Calculated properties

## LaMo6Se4S4 [P1]
r2SCAN meta-GGA results
atomic volume: 20.1 A^3/atom

## Hf2Ir3Si4 [Cmce]
r2SCAN meta-GGA results
atomic volume: 15.0 A^3/atom

## DyCr4Al8 [I4/mmm]
r2SCAN+rVV10 results
atomic volume: 16.1 A^3/atom

## CuTa2S4 [P3m1]
r2SCAN meta-GGA results
atomic volume: 18.1 A^3/atom

## SrZn2O3 [Immm]
r2SCAN meta-GGA results
atomic volume: 12.3 A^3/atom

## K2Pb3(CO3)3F2 [P63/mmc]
r2SCAN+rVV10 results
atomic volume: 14.6 A^3/atom
experimental value: volume 14.87 Å³/atom (293 K, diffraction)

## Bi2Sn2Te5 [P-3m1]
r2SCAN+rVV10 results
atomic volume: 33.5 A^3/atom

## NiSn(BO3)2 [R-3]
r2SCAN+U+rVV10 results
atomic volume: 9.4 A^3/atom

## Al2AsP [P-4m2]
HSE06 hybrid DFT results
atomic volume: 21.7 A^3/atom

## Ti5Ge2Si2 [Cmce]
r2SCAN meta-GGA results
atomic volume: 15.8 A^3/atom

## Li4MnW3O12 [P1]
r2SCAN+U results
atomic volume: 10.4 A^3/atom

## MgPtAl2 [Cmcm]
r2SCAN meta-GGA results
atomic volume: 17.2 A^3/atom

## SrCu4In2 [I4/mcm]
r2SCAN meta-GGA results
atomic volume: 18.5 A^3/atom

## Ti2ZnAl [P4/mmm]
DFT (PBEsol) results
atomic volume: 15.3 A^3/atom

## perovskite-type YRh3B [Pm-3m]
r2SCAN meta-GGA results
atomic volume: 14.6 A^3/atom
experimental value: volume 14.44 Å³/atom (diffraction)

## Cu (copper) [Fm-3m]
r2SCAN meta-GGA results
atomic volume: 11.4 A^3/atom
experimental value: volume 11.83 Å³/atom (diffraction)

## Y3GaO [Pnma]
r2SCAN+rVV10 results
atomic volume: 20.8 A^3/atom

## Co16FeGe7O32 [P-43m]
r2SCAN meta-GGA results
atomic volume: 10.2 A^3/atom

## Sn3Se4 [R-3m]
r2SCAN+rVV10 results
atomic volume: 26.4 A^3/atom

## Ba3Ir(CN)3 [P63/m]
r2SCAN+rVV10 results
atomic volume: 21.2 A^3/atom

## Tb4CBi2 [I4/mmm]
r2SCAN meta-GGA results
atomic volume: 26.9 A^3/atom

## Dy2Cd3 [Cmcm]
r2SCAN meta-GGA results
atomic volume: 25.0 A^3/atom

## cubic calcium zirconium trioxide [Pm-3m]
r2SCAN meta-GGA results
atomic volume: 13.9 A^3/atom
experimental value: volume 12.99 Å³/atom (diffraction)

## CsPt4Ge4 [I4/m]
r2SCAN meta-GGA results
atomic volume: 20.6 A^3/atom

## La6MoO12 [R-3]
r2SCAN+U results
atomic volume: 16.0 A^3/atom

## CuAlGeSe4 [I-4]
r2SCAN+rVV10 results
atomic volume: 22.9 A^3/atom

## CeCoIn5 [P4/mmm]
r2SCAN meta-GGA results
atomic volume: 23.0 A^3/atom
experimental value: volume 22.80 Å³/atom (diffraction)

## Li3MnCr2O6 [P-1]
r2SCAN meta-GGA results
atomic volume: 8.8 A^3/atom

## CaAl12O19 (calcium hexaluminate) [P63/mmc]
r2SCAN meta-GGA results
atomic volume: 9.1 A^3/atom

## MnIn24Si23O72 [P312]
r2SCAN meta-GGA results
atomic volume: 13.4 A^3/atom

## ScFe10Si2 [Immm]
r2SCAN meta-GGA results
atomic volume: 12.5 A^3/atom

## Li5MgPb3 [P63/mcm]
r2SCAN meta-GGA results
atomic volume: 20.5 A^3/atom